1. tetragonal Ti₂WAl (space group #123), Ni_{Al} defect, 1 in 8: MACE-MPA-0 (machine-learned potential) energy of substitution 0.5 eV
2. MnO2 (space group I4/m), (110) surface, 13.7 Å film: DFT (PBEsol) (remark: not the ground state) specific surface energy 0.8 J/m²
3. rhombohedral potassium chromium disulfide (KCrS₂) (space group #160), neutral Oᵢ defect, 28-atom cell: DFT (r2SCAN) total spin moment per cell 21 μ_B, largest on-site spin moment 2.965 μ_B
4. NiAlP (space group F-43m), (110) surface, 15.4 Å film: DFT (PBEsol) electron work function 4.4 eV
5. Ni2Se3 (space group R-3c), (10-11) surface, 10.0 Å film: DFT (PBEsol) specific surface energy 0.7 J/m²
6. SrS3 (space group P-421m), (100) surface, 13.3 Å film: DFT-LDA VBM depth below vacuum 5.4 eV
7. tetragonal BaPt₄Si₄ (space group #87): DFT (r2SCAN) volume per atom 18 Å^3/atom
8. tetragonal BaIn₂Te₄ (space group #97), (100) surface plane, 4.2 Å film: DFT (PBEsol) electron affinity 3.7 eV
9. B2 NiMn, As_{Ni} defect, 1 in 16: rev-vdW-DF2 electronic DOS in a window of about ±0.4 eV centered on the Fermi energy 0.909 states/eV per atom, spin polarization P close to the Fermi level -40.99 %, total spin moment per cell 64.96 μ_B, largest on-site spin moment 3.322 μ_B
10. trigonal Ti₆AlAs₂ (space group #157), neutral Vac_{Ti} defect (11-fold site), 27-atom cell: hybrid DFT (HSE06) (remark: doubtful: a label or description may not fit the structure that was computed) electronic DOS in a window of about ±0.4 eV centered on the Fermi energy 0.513 states/eV per atom
11. tetragonal Na₂H₄BO₄Cl (space group #129), F_{Cl} defect, 1 in 4: RS-DDH calculated width of the largest electronic gap close to EF 9.045 eV, calculated E_gap (HOMO-LUMO) 9.045 eV
12. monoclinic SnVPtS₆ (space group #8): r²SCAN+D3(BJ) volume per atom 20 Å^3/atom
13. monoclinic CdZn₃Se₄ (space group #8), neutral Vac_{Zn} defect (site 3 of 3), 32-atom cell: DFT (PBEsol) calculated width of the largest electronic gap close to EF 1.023 eV, calculated E_gap (HOMO-LUMO) 0.000 eV; vs expt.: CdZn3Se4 (alloy, F-43m): band gap 2.46 eV (film, 15 K, photoluminescence)
14. tetragonal CoPt₃ (space group #139), (100) surface plane, 5.7 Å film: BEEF-vdW net magnetic moment μ 0.7 μ_B/atom
15. monoclinic Sc₄Ni₂GaGe₄ (space group #12): DFT (PBEsol) lattice parameter along the a axis 14.42 angstrom, cell length b 3.971 angstrom, c-axis length 6.594 angstrom, crystal density 6.072 g/cc, mean nearest-neighbour distance 2.517 angstrom, lattice angle β of the conventional cell 107.7 degrees
16. orthorhombic MgCdZn₂O₄ (space group #65), neutral Mg_{Cd} defect, 32-atom cell: DFT (r2SCAN) average displacement of first-nearest-neighbor atoms away from the defect site -0.122 angstrom, greatest distance moved by any host atom 0.130 angstrom
17. tetragonal Ti₂Mo₂N₃ (space group #139), (100) surface plane, 6.3 Å film: vdW-DF3-opt1 electron work function 3.7 eV
18. trigonal tantalum disilicide (TaSi₂) (space group #151), Pd_{Ta} defect, 1 in 9: GAM electronic DOS in a window of about ±0.4 eV centered on the Fermi energy 0.292 states/eV per atom
19. hexagonal Ca₂PdCuP₂ (space group #187), Pt_{Pd} defect, 1 in 4: MS-PBEl (remark: doubtful) electronic DOS in a window of about ±0.4 eV centered on the Fermi energy 0.246 states/eV per atom
20. hexagonal Y₆MnSn₂ (space group #189), (10-10) surface plane, 7.0 Å film: HISS (remark: doubtful: it includes the strain energy of another functional's geometry) specific surface energy 1.1 J/m²
21. HfNbTi3C5 (space group R3m), W substituting for Ti (site 3 of 3), 1 in 12: r²SCAN+SOC electronic DOS in a window of about ±0.4 eV centered on the Fermi energy 0.235 states/eV per atom
22. ZrAg4 (space group Immm), (001) surface, 7.3 Å film: r²SCAN+SOC electron work function 3.4 eV
23. tetragonal TiPt₈ (space group #139): PET-OMAD-S (machine-learned potential) heat of formation -0.5 eV per atom
24. zircon-type lutetium orthovanadate (space group #141), Ta_{Lu} defect, 1 in 6: MS0 total spin moment per cell 2 μ_B, largest on-site spin moment 0.923 μ_B